DFT results

Formula  Space group  Method  Volume per atom [Å³ per atom]  expt.
alpha-quartz germanium dioxide  -  PBE+D3(BJ)  13.7  volume 13.53 Å³/atom (diffraction)
Zr$_{2}$HfN$_{3}$  No. 164  SevenNet-0 (machine-learned potential)  12.1  -
LiGeNbO5  Pnma  SevenNet-l3i5 (machine-learned potential)  12.8  volume 12.18 Å³/atom (diffraction)
GeSb2Te4  R-3m  r²SCAN  29.9  -
α-quartz silica  No. 152  non-SCC DFTB (tight binding)  12.3  volume 12.56 Å³/atom (diffraction)
AlNiCo$_{2}$  No. 139  EAM (force field)  12.3  -
MgKSb  No. 186  MACE-MPA-0 (machine-learned potential)  40.9  MgKSb (P4/nmm): volume 31.65 Å³/atom (diffraction)
Ta$_{3}$HfO$_{8}$  No. 139  GGA-PBEsol  10.2  -